tetragonal iron palladium (FePd) (space group I41/amd) (ε_biax = -0.5% in the (001) plane) was studied in MEAM (force field), where its volume equals 13.5 Å³/atom.

monoclinic ordered IrAsTe0.5Se0.5 (space group P21) was studied in LDA (remark: doubtful: it includes the strain energy of another functional's geometry), where its energy of mixing from IrAsTe and IrAsSe in the P213 structure equals 27.53 meV/atom.

monoclinic Lu2Si2S7 (space group C2/m) was studied in HSE06 (remark: doubtful: it includes the strain energy of another functional's geometry), where its formation energy equals -1.24 eV/atom.

hexagonal CuSn (space group P6/mmm) was studied in MACE-MPA-0 (machine-learned potential), where its volume equals 19.9 Å³/atom. In the lab, CuSn (P63/mmc) shows a volume of 19.33 Å³/atom (diffraction).